HSE run on RuFeCoGa (#131) finished: density of states within about 0.4 eV of the Fermi level = 0.304 states/eV per atom, spin polarisation near the Fermi level = -26.35 %, largest spin moment on one atom = 3.345 μB
GGA-PBEsol run on InAl5NAs5 (#25) finished: energy of formation = -0.4 eV per atom
GGA-PBEsol run on ZrSiC2 (#156), +2% biaxial strain in the (0001) plane, other dimensions held finished: mean distance to the nearest neighbour = 1.993 Å, shortest distance from Zr to its first shell of neighbours = 2.116 Å, longest distance from Zr to its first shell of neighbours = 2.263 Å
HSE run on Mg2AsP7 (P1) finished: computed smallest direct gap = 1.253 eV
GAM run on CdHg3Te4 (#31), -2.25% biaxial strain in the (001) plane, other dimensions held finished: energy relative to the unstrained cell = 9.572 meV/atom, mean in-plane stress, positive in tension = -1.612 GPa
AM05 run on Ni5GaP (#123) finished: energy of formation = -0.5 eV per atom
PET-OMat-S (machine-learned potential) run on In4BAs3Sb2 (#160), +0.5% biaxial strain in the (11-20) plane finished: volume = 29 Å³ per atom
EAM (force field) run on PdCu4 (C2/m) finished: volume = 13 Å³ per atom [observed: PdCu4 (P42/m): volume = 12.44 Å³/atom (diffraction)]
GGA-PBEsol run on CoIrAl2 (#139) finished: energy of formation = -0.8 eV per atom
GGA-PBEsol run on Ca2YSe3 (#164) finished: volume = 24 Å³ per atom
PBEsol0 run on LaAlCl6 (#5) finished: computed smallest direct gap = 6.517 eV
GGA-PBEsol run on CuGaCl3Br (P1) (remark: doubtful) finished: hole mass (harmonic mean over directions) = 3.139 m_e, Poisson's ratio (Hill average) = 0.183
LDA (VWN) run on MnCr6Al6 (Immm), on the lattice of MnCr6Ga6 (remark: doubtful) finished: spin polarisation near the Fermi level = 7.32 %
HSE run on HfZr2VN4 (#8), +1.5% uniaxial strain along [100], other dimensions held finished: computed band gap = 0.0 eV
WC run on InCoSb (F-43m) finished: volume = 19 Å³ per atom
HSE run on MnPt4Ni4 (#139) finished: density of states within about 0.2 eV of the Fermi level = 0.437 states/eV per atom, spin polarisation near the Fermi level = -0.30 %, largest spin moment on one atom = 4.268 μB
MACE-MPA-0 (machine-learned potential) run on Y4SeTe5 (#12), +1.2% biaxial strain in the (010) plane finished: volume = 35 Å³ per atom
HSE run on Zr2PdNiCu2In2 (#115) (remark: doubtful: it includes the strain energy of another functional's geometry) finished: energy of formation = -0.5 eV per atom
GGA-PBEsol run on LuScCu2O2Se2 (#99), -4.5% uniaxial strain along [110] finished: onset of strong absorption (10 per μm) = 2.104 eV, reflectance at 589 nm = 35.64 %, refractive index at 589 nm = 3.903, extinction coefficient at 589 nm = 0.467, refractive index at 193 nm = 2.189, extinction coefficient at 193 nm = 2.292
PET-OMat-S+D3(BJ) (machine-learned potential) run on Cd4Mg3S6Se (R3m) finished: energy of formation = -1.0 eV per atom
N12 run on La2CoSiGe (#8), -2.4% uniaxial strain along [100] finished: density of states within about 0.2 eV of the Fermi level = 0.828 states/eV per atom
HSE run on R-Nb2O5, +1.2% uniaxial strain along [001] finished: computed band gap = 3.9 eV [observed: unstrained Nb2O5 (amorphous): band gap = 3.4 eV]
HSE run on W2AlC (P63/mmc) finished: density of states within about 0.2 eV of the Fermi level = 0.408 states/eV per atom, shear modulus (Hill average) = 121.5 GPa, Young's modulus (Hill average) = 310.1 GPa, elastic constant C11 = 360.9 GPa, elastic constant C12 = 107.6 GPa, elastic constant C13 = 194.6 GPa
HSE run on Co4Pd3Ni3 (P3m1) finished: net moment = 1.1 μB per atom